orthorhombic Fe11Si [Cmmm], pressure: 6 GPa by r²SCAN → mean atomic volume 11.2 Å³ per atom
orthorhombic Cd5Zn2Se3Te4 [Imm2] by DFT-LDA → electronic density of states near the Fermi level (within about 0.4 eV) 0.336 states/eV per atom
orthorhombic ordered In0.5Ga0.25Al0.25Sb [Amm2], +1% (001) biaxial strain, out-of-plane dimension fixed by GGA-PBEsol (remark: without LO-TO splitting) → ω_max(Γ) 290 1/cm
orthorhombic iron distannide [Fddd], alternating spin-up and spin-down (010) planes by GGA-PBEsol → mean atomic volume 18.1 Å³ per atom [experimental value: FeSn2 (I4/mcm): volume = 18.92 Å³/atom (295 K, diffraction)]